* ordered InGa$_{0.5}$Al$_{0.5}$S$_3$ (space group Cm): MACE-MPA-0 (machine-learned potential) (remark: without LO-TO splitting) highest Γ-point phonon frequency 357 cm^-1
* ordered Al$_{0.5}$In$_{1.5}$O$_3$ (space group R32), R3 ordered phase, 38% dissimilar pairs: r²SCAN (remark: doubtful) hole effective mass (harmonic mean over directions) 4.262 mₑ
* SnFeGe (space group Ima2), spins alternating (110) planes: r²SCAN D(E) averaged from about 0.4 eV below to about 0.4 eV above E$_F$ 0.589 states/eV per atom, largest local spin magnetic moment μ$_{spin}$ 2.152 μB
* Fe$_3$Ni$_2$ (space group C2/m), ε_[001] = -1.5%, uniaxial: PET-OMat-S (machine-learned potential) atomic volume 11.3 Å³/atom
* PbSnSSe (space group Pm), -2% equibiaxial strain in (001): LDA hole effective mass (harmonic mean over directions) 0.308 mₑ
* Pb$_2$TiRuO$_6$ (space group Pmm2), +1.6% biaxial strain parallel to (001), zero out-of-plane strain: r²SCAN total magnetic moment per atom 0.20 Bohr magnetons per atom
* PtPb4 (space group Ccce): MACE-MPA-0 (machine-learned potential) atomic volume 28.6 Å³/atom [measured: PtPb4 (P4/nbm): volume = 26.55 Å³/atom (diffraction)]
* SnSi5C6 (space group P3m1): GFN1-xTB (tight binding) hole effective mass (harmonic mean over directions) 1.214 mₑ, VRH shear modulus G 124.3 GPa, Young's modulus (Voigt–Reuss–Hill average) 309.1 GPa, elastic modulus C$_{11}$ 397.1 GPa, elastic modulus C$_{12}$ 127.8 GPa